DFT results

orthorhombic Mn₂SnTe₄ (Cmmm) | DFT (PBEsol) (remark: not the ground state) | density of states within about 0.2 eV of the Fermi level: 0.419 states/eV per atom | shear modulus (Hill average): 24.69 GPa | Young's modulus (Hill average): 62.62 GPa | largest spin moment on one atom: 3.993 μB | Poisson's ratio (Hill average): 0.268 | longitudinal speed of sound in a polycrystal: 3.377 km/s
monoclinic Tl₄H₂SeSBr₂ (Pm) | DFT (PBEsol) | volume: 25.8 Å³ per atom
tetragonal ordered Mg₀.₅Zn₀.₅S (I4̄2d) | OFR2 | formation energy: -1.20 eV per atom
cubic Zn₄SnSiO₈ (F4̄3m) | DFT (r2SCAN) | calculated band gap: 2.05 eV
tetragonal FePb₂ (P4₂/mnm) | hybrid DFT (HSE06) (remark: not the ground state; doubtful: the cell isn't fully relaxed) | formation energy: 0.40 eV per atom
tetragonal CaAuCuGe₂ (I4̄m2) | DFT (r2SCAN) | resistivity times mean free path, ρλ (along c): 10.49 10⁻¹⁶ Ω m²
Sc3Ir2Cu (P4/mmm) | DFT (r2SCAN) | formation energy: -0.87 eV per atom
rhombohedral La₂IrTe (R3̄m) | optB88-vdW | volume: 30.5 Å³ per atom
Mg4AuAg2 (R-3m) | DFT (PBEsol) | lowest optical phonon at the zone centre (negative if imaginary): 66.55 cm⁻¹ | resistivity from phonons at 300 K (in the basal plane): 5.172 μΩ cm | resistivity from phonons at 300 K (along c): 10.38 μΩ cm | electron-phonon coupling constant λ: 0.191 | electrons' mean free path at 300 K: 24.82 nm
tetragonal YZrAl (P4/nmm) | r²SCAN+SOC | volume: 25.0 Å³ per atom
orthorhombic Fe₃CoNi₂Zn₂N₂ (Fmmm) | DFT (PBEsol) | net magnetic moment: 0.61 μB per atom
monoclinic CaZnP (C2/m), +2% axial strain in the [010] direction | DFT (r2SCAN) | lowest optical phonon at the zone centre (negative if imaginary): 120.7 cm⁻¹
tetragonal ordered Mg₀.₅Cd₀.₅Te (P4̄m2) | DFT (r2SCAN) | mean lattice thermal conductivity at 300 K: 6.152 W/(m K) | lattice thermal conductivity across the c axis at 300 K: 6.432 W/(m K) | lattice thermal conductivity along the c axis at 300 K: 5.592 W/(m K) | mean lattice thermal conductivity at 300 K with a single isotope of each element: 6.313 W/(m K)
orthorhombic CdY₃N (Pmmm) | optPBE-vdW | volume: 22.9 Å³ per atom
TiMo2Nb3C3 (R3) | DFT (PBEsol) | bulk modulus: 238 GPa
monoclinic PtAl₇ (P2/m) | EAM (force field) | lowest optical phonon at the zone centre (negative if imaginary): 73.13 cm⁻¹
RbPBr6 (C2/m), +3% biaxial strain in the (001) plane | hybrid DFT (HSE06) | calculated smallest direct gap: 1.764 eV | energy relative to the unstrained cell: 1.009 meV/atom | mean in-plane stress, positive in tension: 0.120 GPa
tetragonal NaCa₂AsO (P4/mmm) | WC | formation energy: -1.81 eV per atom
monoclinic OsRuAs₄ (P2/m) | DFT (PBEsol) | shear modulus (Hill average): 121.1 GPa | Young's modulus (Hill average): 296.0 GPa | Poisson's ratio (Hill average): 0.222 | longitudinal speed of sound in a polycrystal: 5.887 km/s | transverse speed of sound in a polycrystal: 3.520 km/s
tetragonal TaPt (P4/nmm), biaxially strained by -3% in the (100) plane | hybrid DFT (HSE06) | lowest optical phonon at the zone centre (negative if imaginary): 118.8 cm⁻¹
cubic Pd₃RuSi₈ (Pm3̄m) | hybrid DFT (HSE06) | bulk modulus: 158 GPa
tetragonal Ga₂AlBAs₄ (P4̄2m) | DFT-LDA | formation energy: -0.16 eV per atom
tetragonal Li₂AuH₅ (I4mm) | TASK | mean electron effective mass: 0.42 electron masses
SrCu2GeSi (I4mm) | DFT (PBEsol) | elastic constant C33: 153.1 GPa | elastic constant C44: 57.07 GPa | Drude plasma energy (mean over directions): 5.855 eV | Drude plasma energy (in the basal plane): 5.373 eV | Drude plasma energy (along c): 6.715 eV | resistivity times mean free path, ρλ (mean over directions): 12.36 10⁻¹⁶ Ω m²
trigonal CsGaPH (P3m1) | PET-MAD-S 1.6 (machine-learned potential) | lowest optical phonon at the zone centre (negative if imaginary): 71.67 cm⁻¹
HfGeSe4 (I41/a) | SevenNet-0 (machine-learned potential) (remark: without LO-TO splitting) | highest zone-center phonon frequency: 207 cm⁻¹
rutile SnO2 (P42/mnm), +1.2% biaxial strain in the (110) plane | rigid-ion Morse (force field) | volume: 12.2 Å³ per atom [experiment: unstrained SnO2 (P42/mnm): volume = 11.92 Å³/atom (diffraction)]
CsCl-type potassium hydride (Pm3̄m) | DFT (r2SCAN) | mean electronic relative permittivity: 2.896 | long-wavelength refractive index (mean over directions): 1.702 | birefringence (extraordinary less ordinary index): 0.000 [experiment: KH (cubic, Fm-3m): refractive index = 1.453 (at 589 nm)]
tetragonal Cd₂SnSiAs₄ (I4̄2m), +3.6% axial strain in the [100] direction | DFT (PBEsol) (remark: without LO-TO splitting) | highest zone-center phonon frequency: 375 cm⁻¹
triclinic Cs₂Au₂HfSe₃S (P1) | mBJ (remark: doubtful) | hole mass (harmonic mean over directions): 0.764 m_e
monoclinic La₂C₂N₄IBr (Pm) | DFT (r2SCAN) | density: 5.226 g/cm³ | mean distance to the nearest neighbour: 1.904 Å | lattice constant a: 5.441 Å | lattice constant b: 4.140 Å | lattice constant c: 8.071 Å | β of the conventional cell: 99.23 °
tetragonal BaCoCu₂O₄ (P4/mmm) | DFT (PBEsol) (remark: without LO-TO splitting) | highest zone-center phonon frequency: 581 cm⁻¹